Calculated properties

| Crystal | Space group | Case | Theory | Remark | ΔEf [eV per atom] | experimental value |
|---|---|---|---|---|---|---|
| ZrPd6Bi | P4/mmm | - | PBEsol | - | -0.55 | - |
| NbV3CN3 | P3m1 | - | r²SCAN | - | -1.02 | - |
| PbLaAlS4 | P21/m | - | PET-MAD-S 1.6 (machine-learned potential) | - | -1.54 | - |
| CaZrTeO6 | P312 | - | PBEsol | - | -2.42 | - |
| CsHgSbCl6 | P312 | - | PET-OMat-S (machine-learned potential) | - | -1.23 | - |
| Pt4BSi | C2/m | - | r²SCAN | - | -0.50 | - |
| Mn3Ag2 | I4/mmm | - | optB86b-vdW | doubtful | 0.21 | - |
| Rb3NbSe2Te2 | Fmm2 | - | optB88-vdW | doubtful: it includes the strain energy of another functional's geometry | -1.05 | - |
| CdAg2C2O6 | P-3 | - | rev-vdW-DF2 | - | -1.05 | - |
| NaLiCuF6 | P-31c | - | PBEsol | - | -1.93 | - |
| LaPdGeN | P4/nmm | - | PBEsol | - | -1.01 | - |
| ordered In0.75Ga0.25Sb | P4/mmm | - | PET-MAD-S 1.6 (machine-learned potential) | - | 0.00 | - |
| C14 ZrMn2 | P63/mmc | spins ferromagnetic | rev-vdW-DF2 | - | -0.24 | ZrMn2 (P63/mmc): formation enthalpy = -74.1 kJ/mol (powder, high-temperature direct synthesis calorimetry) |
| K2MnFCl4 | P4/mmm | - | PBEsol | - | -1.78 | - |
| Zr4CuZnGa2 | R-3m | - | PBEsol | - | -0.38 | - |
| Co4ZnGaN2 | P-6m2 | - | r2SCAN+rVV10 | - | 0.02 | - |
| Ta2Pt2Se5Te3 | P3m1 | - | OFR2 | doubtful: it includes the strain energy of another functional's geometry | -0.45 | - |
| RhCu3Al6 | P3m1 | - | mBEEF | - | -0.50 | - |
| HfZrMn3Ge4 | Fmm2 | - | MACE-MPA-0 (machine-learned potential) | - | -0.38 | - |
| FeCo4Ga5 | P4/mmm | - | r2SCAN+rVV10 | doubtful: it includes the strain energy of another functional's geometry | -0.19 | - |
| Rb2SrSn2S4 | C2/m | - | MACE-MPA-0 (machine-learned potential) | - | -1.09 | - |
| TiNbRh2Cu | Ama2 | - | r²SCAN | - | -0.35 | - |
| AgReO4 | I41cd | - | HSE06 | doubtful: it relaxed to a cell whose proportions differ from the given one's by over 8% | -1.26 | AgReO4 (I41/a): formation enthalpy = -176 kcal/mol (298 K) |
| Ga2SeS | R3m | - | r2SCAN+rVV10 | - | -0.73 | - |
| W4ReMo3Sn4 | Amm2 | - | r²SCAN | - | 0.06 | - |
| AuPbSb | F-43m | - | PET-OMat-S (machine-learned potential) | - | -0.08 | - |
| L12 ScPd3 | - | - | rVV10 | - | -0.84 | - |
| Be2ZnCd2SSe4 | Cc | P1 order with 58% unlike pairs | PET-MAD-S 1.6 (machine-learned potential) | - | -0.84 | - |
| Ni2B3 | P63/mmc | - | HSE06 | - | 0.12 | - |
| Cu4Si2SeSTe4 | Cm | - | HSE06 | - | -0.22 | - |
| Ag3TeSe4 | Imma | - | r²SCAN | - | -0.06 | - |
| Hg4SeS | R-3m | - | MACE-MPA-0 (machine-learned potential) | - | 0.03 | - |